Computed values

Calculations on the (11-20) surface plane of GaInS3 (R3c, No. 161) (12.7-Å-thick slab) with PBEsol+D3 (remark: doubtful: the cells may differ in a second way, such as a distortion that only some of them made, so their differences needn't come from the stated change) yield a calculated VBM–CBM gap of 1.3 eV. In experiments on bulk GaInS3 (P61), the band gap is 2.73 eV (imaging spectroscopic ellipsometry).
With DFT-r2SCAN, we obtain for Co_{Ag} in AgORb (I4/mmm, No. 139) (sublattice concentration 1/12) (remark: doubtful: it includes the strain energy of another functional's geometry) a substitutional energy of -0.4 eV.
Calculations on a free-standing 2D crystal of BiS3Sb (Cm, No. 8) (thickness of 3 layers) with HSE06@PBE (remark: doubtful) yield an ionisation energy of 6.5 eV.
Calculations on Sn substituting for P (site 3 of 3) in In3P2As (Pmm2) (1 in 8) with DFT-PBEsol (remark: doubtful: the moment doesn't fit the electron count, so bands are partly filled on this k-mesh) yield a total magnetic moment per cell of 0.560 μB and a maximum spin magnetic moment on a single atom of 0.111 μB.
Calculations on a free-standing 2D crystal of 1T-HfSe2 (P-3m1, No. 164) (thickness of 3 layers) with PBE+D3(BJ) yield an energy of cleavage of 0.5 J/m^2.
With PBE+D3(BJ), we obtain for the (010) surface of Ca2SnO4 (Pbam) (4.8 Å film) a calculated direct band gap of 2.705 eV. Measurements on bulk Ca2SnO4 (Pbam) find a band gap of 5.05 eV.
With DFT-HSE06, we obtain for the (110) surface plane of beta-HgS (F-43m, No. 216) (16.6-Å-thick slab) a calculated direct band gap of 1.068 eV. Experiment gives HgS (F-43m) an optical gap of 0.54 eV (film, absorption edge from transmission and reflection).
Calculations on CrMo3N4 (P-3m1, No. 164) with DFT-PBEsol yield an electronic DOS in a window of about ±0.4 eV centered on the Fermi energy of 0.504 states/eV per atom.
Calculations on Ga substituting for Si (site 2 of 2) in α-Si3N4 (P31c) (1 in 12) with PBE+D3(BJ) (remark: doubtful: it includes the strain energy of another functional's geometry) yield a substitutional energy of 3.8 eV.
Calculations on the (11-20) surface plane of C2SiW (P63mc, No. 186) (6.2-Å-thick slab) with DFT-PBEsol (remark: doubtful: it includes the strain energy of another functional's geometry) yield a surface energy γ of 2.3 J/m^2.
Calculations on the (10-11) surface of LaCu2 (P6/mmm) (13.2 Å film) with DFT-PBEsol yield an electronic DOS in a window of about ±0.2 eV centered on the Fermi energy of 0.756 states/eV per atom.
With PBE+D3(BJ), we obtain for v_{S}^0 (site 2 of 5) in Cd7S5Te2 (R3m, No. 160) (calculated in a cell of 42 atoms) a calculated E_LUMO − E_HOMO of 0.000 eV.
With rev-vdW-DF2, we obtain for a free-standing 2D crystal of S4SnTa (P2/m, No. 10) (thickness of 2 layers) an energy of cleavage of 0.3 J/m^2.
With GLLB-SC, we obtain for CdHg2S6Zn3 (P1, No. 1) an effective mass of electrons of 0.15 m_e.
Calculations on a sheet of HfSeTe with DFT-PBE yield a WF of 4.7 eV.
With LDA (VWN), we obtain for Bi2Te3 (R-3m, No. 166) a calculated VBM–CBM gap of 0.2 eV. In experiments on Bi2Te3 (R-3m), the band gap is 0.13 eV (rhombohedral tetradymite, earlier experiments).
Calculations on v_{Au}^0 in Au (Fm-3m, No. 225) (calculated in a cell of 27 atoms) with DFT-PBEsol (remark: doubtful: the k-mesh, or the interpolation on it, may be too coarse) yield an electronic DOS in a window of about ±0.4 eV centered on the Fermi energy of 0.244 states/eV per atom.
Calculations on v_{O}^0 (next to 4 Ba and 2 Sr) in Ba5O6Sr (C2/m, No. 12) (24-atom supercell, elemental reference states) with DFT-PBE (remark: doubtful: it includes the strain energy of another functional's geometry) yield a ΔEf of 6.1 eV.
With DFT (LDA), we obtain for Al4As3N (Pm-3m) a V/N of 16 Å³ per atom.
Calculations on the (100) surface of WIrO4 (P-421m) (9.2 Å film) with DFT-PBE yield an EA of 5.0 eV.
Calculations on a free-standing 2D crystal of HfS5SeSn2 (Cm, No. 8) (1 ML) with HSE06@PBE yield a calculated VBM–CBM gap of 1.5 eV.
With DFT-PBEsol, we obtain for the (11-20) surface plane of ordered Mg0.2Zn0.8S0.2Se0.8 (R3m, No. 160) (6.0-Å-thick slab) a surface energy γ of 0.5 J/m^2.
With DFT-PBEsol, we obtain for a slab model of the (100) surface of SiTi (thickness ~11 Å, Ta replacing the outermost Ti atoms) an average nearest-neighbor distance of 2.617 angstrom, a vertical distance between the top and bottom atoms of 9.187 angstrom and a distance from a substituent to the closest unsubstituted atom of the slab of 2.591 angstrom.
Calculations on Ni3PdSi4 (Pm, No. 6) with DFT-PBE yield an electronic DOS in a window of about ±0.4 eV centered on the Fermi energy of 0.283 states/eV per atom.
With rSCAN, we obtain for the (111) surface of diamond cubic Si (Fd-3m) (9.4 Å film, hydrogen-capped) a calculated VBM–CBM gap of 1.3 eV. In experiments on bulk Si (adamantine, Fd-3m), the band gap is 1.12 eV (300 K).
Calculations on the (11-20) surface of wurtzite GaSb (P63mc) (6.5 Å film) with PBE+D3(BJ) (remark: doubtful: it includes the strain energy of another functional's geometry) yield a surface energy γ of 0.6 J/m^2.
Calculations on Pb_{Cu} in chalcopyrite CuGaSe2 (-1.6% biaxial strain in the (001) plane, 1/8 doping) with DFT-PBE (remark: doubtful: it includes the strain energy of another functional's geometry) yield a substitutional energy of 1.8 eV.
With DFT-PBEsol, we obtain for the (10-10) surface of Zr2TaC3 (P-3m1) (11.2 Å film) a WF of 3.6 eV.
With AM05, we obtain for Cd5SeTe5Zn (P3m1, No. 156) a calculated largest spacing between adjacent energy levels near the Fermi level of 0.562 eV and a calculated E_LUMO − E_HOMO of 0.562 eV.
Calculations on Co_{Ni} in NiTe2 (Pa-3, No. 205) (sublattice concentration 1/8) with DFT-PBE yield a calculated E_LUMO − E_HOMO of 0.000 eV.
With DFT-PBEsol, we obtain for the (110) surface plane of B2 AlRu (Pm-3m, No. 221) (6.4-Å-thick slab) a WF of 4.8 eV.
With DFT-r2SCAN, we obtain for the (001) surface of Fe2As (P4/nmm) (11.6 Å film) (remark: doubtful) a WF of 4.3 eV.